Calculated properties

TlLiI2 (Cmcm) was studied in r2SCAN+rVV10+SOC, where its theoretical band gap equals 2.69 eV.

Within PBEsol+D3(BJ), CaSr2BaO4 (Cmmm) is found to have a hole eff. mass (directional harmonic avg.) of 0.999 m₀, a maximum phonon frequency at Γ (simulation cell) of 440.3 1/cm and an enthalpy of mixing ΔH_mix from the Cmmm end members BaSr3O4 and BaCa3O4 of -4.028 meV per atom.

Within DFT-HSE06, rock-salt gallium monotelluride (Fm-3m) (under uniaxial strain of -1% in the [111] direction) (remark: without LO-TO splitting) is found to have a highest Γ-point phonon frequency of 79 1/cm. Experimentally, unstrained GaTe (C2/m) has a highest zone-centre phonon of 284 cm⁻¹ (Raman scattering).

Within DFT-r2SCAN, Pb2Cs2STe2 (C2/m) is found to have a hole eff. mass (directional harmonic avg.) of 1.210 m₀.

Within DFT-r2SCAN, AgCuZr4 (P4/mmm) is found to have a mass density of 7.311 g cm⁻³, an average nearest-neighbour interatomic distance of 2.938 angstrom, a cell length a of 3.243 angstrom, a unit cell dimension c of 11.58 angstrom and an average nearest-neighbor distance at the 12-coordinate Cu site of 2.983 angstrom.

Within DFT-HSE06, Cs2SrCaI2Br4 (I4/mmm) is found to have a mass density of 3.675 g cm⁻³, an average nearest-neighbour interatomic distance of 3.184 angstrom, a cell length a of 8.279 angstrom, a unit cell dimension c of 12.75 angstrom and an average nearest-neighbor distance at the 6-coordinate Ca site of 2.951 angstrom.

KLi2As (R-3m) was studied in TASK, where its hole eff. mass (directional harmonic avg.) equals 0.513 m₀.

MoZnN2 (P6_3/mmc) was studied in TM, where its conduction-band effective mass equals 0.52 m₀.

CaInVF6 (P312) was studied in DFT-r2SCAN, where its formation energy equals -3.21 eV atom⁻¹.

Within rVV10, NbTe2 (R3m) is found to have a cell volume per atom of 28.0 Å³ per atom. Experiment gives NbTe2 (C2/m) a volume of 26.20 Å³/atom (diffraction).

Within DFT-r2SCAN, VMo2CrO6 (R3) (at 4 GPa) is found to have a lowest zone-center optical phonon frequency (negative if imaginary) of 172.3 1/cm.

Within Stillinger-Weber (force field), ordered ZnS0.5Se0.5 (I-42d) (under biaxial strain of -1% in the (110) plane) (remark: without LO-TO splitting) is found to have a highest Γ-point phonon frequency of 449 1/cm.

SrPbFeNbO6 (F-43m) was studied in DFT-PBEsol (remark: not the ground state), where its net spin moment equals 0.47 Bohr magnetons per atom.

Within rVV10, FeMnSe2 (P-4m2) (remark: doubtful: the run may have ended in a false, metastable or unconverged electronic or spin state; without LO-TO splitting) is found to have a highest Γ-point phonon frequency of 315 1/cm.

Within PET-MAD-S 1.6 (machine-learned potential), Cs2CaMgF6 (Fm-3m) is found to have a VRH shear modulus G of 37.03 GPa, an E_Hill of 93.15 GPa, an elastic modulus C11 of 112.8 GPa, an elastic modulus C12 of 39.68 GPa, an elastic modulus C44 of 37.35 GPa and a ν (Hill average) of 0.258.

Within M06-HF, BiTaLi2O6 (R3) is found to have a theoretical minimum direct band gap of 9.627 eV.

ZnMgGe2As4 (I-4) was studied in PET-OMAD-S (machine-learned potential), where its formation energy equals -0.17 eV atom⁻¹.

Within vdW-DF3-opt1, stannite AZTS (under biaxial strain of +0.5% in the (110) plane) (remark: doubtful: the gap is so narrow that the bands may be crossed or inverted) is found to have a theoretical band gap of 0.07 eV.

Rb2HfCl4Br2 (I4/mmm) was studied in r2SCAN-L, where its theoretical band gap equals 3.79 eV.

Within DFT-r2SCAN, PbLaKF6 (P3) is found to have a lowest zone-center optical phonon frequency (negative if imaginary) of 16.19 1/cm, a ⟨ε∞⟩ of 2.738, a direction-averaged n(0) of 1.655 and a Δn (ne − no) of 0.034.

Na4BaP2 (R-3m) (on the lattice of Na4RaP2) was studied in PET-MAD-S 1.6 (machine-learned potential), where its lowest zone-center optical phonon frequency (negative if imaginary) equals 61.78 1/cm.

Within DFT-r2SCAN, AgCo7 (Fm-3m) is found to have a mass density of 9.258 g cm⁻³, an average nearest-neighbour interatomic distance of 2.546 angstrom, a cell length a of 7.201 angstrom and an average nearest-neighbor distance at the 12-coordinate Ag site of 2.546 angstrom.

Within WC, MgGeN2 (magnesium germanium nitride) (I-42d) is found to have a theoretical minimum direct band gap of 2.460 eV. Measurements on MgGeN2 (Pna21) find a band gap of 4.28 eV (film, optical transmittance).

Within DFT-PBEsol, ordered CaSe0.8Te0.2 (I4/m) is found to have a static dielectric constant κ of 12.6.